compound & symmetry & case & functional & remark & result & expt. \\
\hline
TbBS$_{3}$ & No. 33 & - & r2SCAN & - & lattice contribution to the thermal conductivity at 300 K, maximized over direction (Boltzmann equation, r2SCAN functional) 2.22 W/(m·K) & - \\
ZrGa$_{3}$ & No. 139 & spin-orbit: if heavy & anisotropic Eliashberg theory in r2SCAN & - & r2SCAN superconducting critical temperature from the anisotropic Eliashberg equations with any spin–orbit coupling (SOC) correction applied 0.0 K & - \\
LiBaAs & No. 187 & - & r2SCAN & - & formation energy from the elements -1.1 eV atom⁻¹ & - \\
ordered ZnTe$_{0.25}$S$_{0.75}$ & No. 31 & - & r2SCAN+rVV10 & - & calculated density 4.73 g cm⁻³; E$_{hull}$ (compound itself excluded from the hull) 35 meV/atom; cohesive energy of the solid 3.14 eV atom⁻¹ & - \\
SmCuSb$_{2}$ & No. 129 & (111)-oriented surface & PBEsol & - & γ$_{surf}$ 0.9 J/m^2 & - \\
fresnoite-type Tl$_{2}$V$_{3}$O$_{8}$ & - & - & HSE06, on the structure from r2SCAN+U & - & high-frequency relative permittivity 3.88 & - \\
CsBa2Cr2F11 & I4/mmm & - & r2SCAN+U & - & total magnetic moment per atom 0.0 Bohr magnetons per atom & - \\
NaYW$_{2}$O$_{8}$ & No. 82 & - & r2SCAN & - & total magnetic moment per atom 0.0 Bohr magnetons per atom & - \\
LuMnGe$_{2}$ & No. 65 & - & r2SCAN & - & modulus of rigidity (G) 65 GPa; elastic modulus (E) 154 GPa & - \\
Li$_{5}$Ca$_{3}$Zn$_{2}$ & No. 127 & - & r2SCAN & - & clean-limit London penetration depth (r2SCAN, with any spin-orbit correction) 60 nm; clean-limit coherence length (r2SCAN, with any SOC correction) 2453 nm; λ$_{ep}$⟨(ħω)²⟩ in r²SCAN, including any correction for spin–orbit coupling 153 meV²; logarithmic average phonon frequency ω$_{log}$ 12.2 meV & - \\
Sc$_{2}$ZrO$_{5}$ & No. 62 & - & r2SCAN & - & formation energy from the elements -3.7 eV atom⁻¹ & - \\
CsK$_{2}$Ho(PO$_{4}$)$_{2}$ & No. 164 & - & r2SCAN & without LO-TO splitting & highest-frequency Γ mode without LO–TO splitting 1163 cm-1 & - \\
K$_{2}$SnTe$_{2}$ & No. 36 & - & r2SCAN+rVV10 & - & highest conduction- or valence-band effective mass m* in any direction 2.58 m0 & - \\
VIr$_{5}$ & No. 65 & - & r2SCAN & - & theoretical electronic band gap 0.0 eV & - \\
V$_{2}$B & No. 140 & - & r2SCAN & - & calculated density 5.99 g cm⁻³; E$_{hull}$ (compound itself excluded from the hull) 54 meV/atom; cohesive energy of the solid 5.76 eV atom⁻¹; density of states at the Fermi level 0.58 per eV per atom & - \\
MgSbF$_{5}$ & No. 14 & - & r2SCAN & - & lattice contribution to the thermal conductivity at 300 K, maximized over direction (Boltzmann equation, r2SCAN functional) 2.24 W/(m·K) & - \\
La$_{3}$Ga$_{3}$Al$_{2}$SnO$_{14}$ & No. 150 & - & r2SCAN & - & theoretical direct gap E$_{g}$^dir 4.58 eV & - \\
ordered GeTe$_{0.5}$Se$_{0.5}$ & No. 166 & - & r2SCAN+rVV10 & - & K$_{0}$ 59 GPa & GeTe0.5Se0.5 (alloy, R3m): bulk modulus 43 GPa (synchrotron powder XRD in a diamond anvil cell) \\
LaHBr$_{2}$ & No. 194 & - & phonons at Γ and the response to a field (r2SCAN+rVV10) & - & ε$_{s}$ (AMSET input) 7.0; effective polar optical phonon energy 33 meV & - \\
Sr$_{3}$Mg$_{7}$Ga$_{4}$ & No. 71 & (011)-oriented surface & r2SCAN & - & work function φ 3.3 eV & - \\
pyroxene-type BiGaO$_{3}$ & - & - & r2SCAN's bands fitted to HSE06's (with spin-orbit coupling) & - & band gap used in the calculation (HSE06 with spin-orbit coupling) 2.91 eV & - \\
Mg$_{2}$CdTeSe$_{2}$ & No. 36 & - & r2SCAN+rVV10 & - & calculated density 4.28 g cm⁻³; E$_{hull}$ (compound itself excluded from the hull) 57 meV/atom; cohesive energy of the solid 3.24 eV atom⁻¹ & - \\
sudburyite (palladium monoantimonide) & No. 194 & (20$\bar{2}$1)-oriented surface & PBEsol & - & γ$_{surf}$ 0.9 J/m^2 & - \\
ordered CdSe$_{0.2}$S$_{0.8}$ & No. 160 & - & r2SCAN & - & lattice contribution to the thermal conductivity at 300 K, maximized over direction (Boltzmann equation, r2SCAN functional) 8.39 W/(m·K) & - \\